Simulation summary

According to AM05, Cs₃ZnF₆ in P1̄ has an electronic density of states near the Fermi level (within about 0.2 eV) of 0.707 states/eV per atom. When SO2 (Aea2) is measured, the highest zone-centre phonon is 1322 cm⁻¹ (infrared absorption). According to HSE06+D3, SO₂ in Aea2 (remark: without LO-TO splitting) has an ω_max(Γ) of 1353 cm-1. According to DFT-PBEsol, TiNiCuAl in F-43m (at 12 GPa) has an electronic density of states near the Fermi level (within about 0.2 eV) of 0.476 states/eV per atom and an average Fermi velocity of 3.228 10⁵ m/s. At the rSCAN level, KCdP in P6̄m2 shows an average volume per atom of 28.1 Å^3/atom. At the DFT (r2SCAN) level, CuAs3O8 in C2/m shows an E_form of -1.08 eV per atom. According to rVV10, Pt4S5Te3 in P3m1 has a lowest zone-center optical phonon frequency (negative if imaginary) of 15.68 cm-1. At the LDA+SOC level, GeSi₂ in P3̄m1 (external pressure of 2 GPa) shows a calculated smallest direct gap of 1.118 eV. According to PET-OMAD-S (machine-learned potential), LuInV₂O₈ in I4̄ has an average volume per atom of 11.1 Å^3/atom. At the DFT-PBEsol level, AuCoP in F4̄3m shows a bulk modulus B of 162 GPa. At the DFT-PBEsol level, K₃InBr₄ in I4/mmm (under biaxial strain of +2.4% in the (001) plane) shows an orientationally averaged electronic relative permittivity εr,∞ of 3.398 and a zero-frequency electronic refractive index (directional average) of 1.843. At the HSE06+D3(BJ) level, HfPt3S6Se2 in P3m1 shows an E_form of -0.84 eV per atom. According to DFT (LDA), TiPdPtAu in I-4m2 (remark: doubtful: it includes the strain energy of another functional's geometry) has an E_form of -0.66 eV per atom. According to DFT-PBEsol, RbKCdS₂ in I4̄m2 has a lowest zone-center optical phonon frequency (negative if imaginary) of -26.13 cm-1. According to GAM, CsTaF₃ in Pm3̄m (remark: doubtful: a missing or small moment may come from starting with too little spin, or none) has an electronic density of states near the Fermi level (within about 0.4 eV) of 1.085 states/eV per atom. According to DFT (LDA), Sc3AgGa5 in P-62m has an average volume per atom of 16.9 Å^3/atom. At the rVV10 level, Bi3S3O2 in I4/mmm (+3% uniaxial strain along [100], other dimensions held) (remark: doubtful: the gap is so narrow that the bands may be crossed or inverted) shows a calculated band gap of 0.08 eV. At the DFT (r2SCAN) level, Ta₄ON in I4̄m2 shows a ρ_calc of 15.83 g cm⁻³, an average distance from each atom to its closest neighbor of 2.182 angstrom, a cell parameter a of 4.418 angstrom, a cell parameter along the c axis of 8.104 angstrom and an average distance from the O site to its 6 nearest neighbors of 2.212 angstrom. According to PET-OMAD-S (machine-learned potential), In₃BP₂Sb₂ in Cm has a Hill-averaged shear modulus GH of 23.58 GPa, a VRH Young's modulus of 62.30 GPa, an isotropic Poisson ratio (VRH) of 0.321, a Vickers hardness (empirical model) of 3.561 GPa, a polycrystalline longitudinal elastic wave velocity vl of 4.043 km/s and a vt (polycrystal) of 2.076 km/s. At the DFT (r2SCAN) level, K₂YBiSeS₃ in Pm shows an orientationally averaged electronic relative permittivity εr,∞ of 5.636 and a zero-frequency electronic refractive index (directional average) of 2.374. At the SevenNet-l3i5 (machine-learned potential) level, LaYGe₂ in Amm2 shows an E_form of -0.85 eV per atom. At the DFT-PBEsol level, ZrGaAl in P4/nmm shows a calculated band gap of 0.00 eV. When PbAl2O4 (P1) is measured, the volume is 14.14 Å³/atom (diffraction). According to MS2, PbAl₂O₄ in P6₃22 has an average volume per atom of 13.9 Å^3/atom. At the PET-OMat-S (machine-learned potential) level, MoCu₃ in Pmmm shows an average volume per atom of 12.9 Å^3/atom. At the Stillinger-Weber (force field) level, Hg₃S₂Te in P6₃mc shows an average volume per atom of 27.6 Å^3/atom. According to DFT-PBEsol, MgAgPdAu in Pmmm has an electron-phonon resistivity at 300 K of 4.0 μΩ cm. At the DFT (r2SCAN) level, LaNiBi in F4̄3m (+3.6% shear deformation between [001] and [110]) shows a lowest zone-center optical phonon frequency (negative if imaginary) of 95.84 cm-1. According to PET-OMAD-S (machine-learned potential), HfRuC in P-62m has an E_form of -0.37 eV per atom. At the hybrid DFT (HSE06) level, SrNiZnGa in R3m (remark: without LO-TO splitting) shows an ω_max(Γ) of 227 cm-1. According to SevenNet-l3i5 (machine-learned potential), Sc2N in P-3m1 (remark: without LO-TO splitting) has an ω_max(Γ) of 427 cm-1. According to DFT-PBEsol, YWN₃ in Cmcm has a static relative permittivity of 18.7. According to SevenNet-0 (machine-learned potential), Ga₄GeAs₂Se in I4̄2m has a Hill-averaged shear modulus GH of 19.45 GPa, a VRH Young's modulus of 51.32 GPa, a C11 of 68.66 GPa, a C12 of 39.69 GPa, a C13 of 36.05 GPa and a C33 of 65.89 GPa. According to DFT (r2SCAN), Rh₃NiGa₂ in P3̄m1 (+0.75% shear deformation between [0001] and [112̄0]) (remark: doubtful: two programs disagree under PBEsol) has a net magnetic moment μ of 0.30 μB/atom.